[r²SCAN] Y2ScGaN4 (space group #99): calculated min. direct gap = 0.808 eV
[B3LYP] zinc telluride (ZnTe) (space group #216): calculated min. direct gap = 2.223 eV [expt.: band gap = 2.39 eV (2 K)]
[GLLB-SC] Zn2SSe (space group P3m1): calculated min. direct gap = 2.826 eV
[LDA] HfSSe (space group #156), uniaxially strained by +0.75% along [1-100]: calculated min. direct gap = 1.344 eV
[r²SCAN] potassium tetrafluoroindate (KInF4) (space group #119): calculated min. direct gap = 4.847 eV
[HSE06+D3(BJ)] WMoSe2S2 (space group P3m1): calculated min. direct gap = 1.939 eV [expt.: WMoSe2S2 (alloy, P63/mmc): optical gap = 1.74 eV (nanostructure, UV-Vis absorbance)]
[HSE06] lanthanum copper oxytelluride (LaCuOTe) (space group #129): calculated min. direct gap = 2.264 eV [expt.: band gap = 2.4 eV (powder, optical measurement)]
[GGA-PBEsol] Ga2Al4As3Sb3 (space group #8), -0.75% (100) biaxial strain: calculated min. direct gap = 0.332 eV
[PBE0@PBE] Al4SeS3 (space group P3m1): calculated min. direct gap = 3.811 eV
[HSE06@PBE] Ba2BiSbO6 (space group #148): calculated min. direct gap = 4.103 eV
[B3LYP] GaAlN2 (space group #156), +3% (0001) biaxial strain: calculated min. direct gap = 4.192 eV
[HSE06@PBE] Ge3Si3N8 (space group #6), +2.25% (001) biaxial strain: calculated min. direct gap = 4.603 eV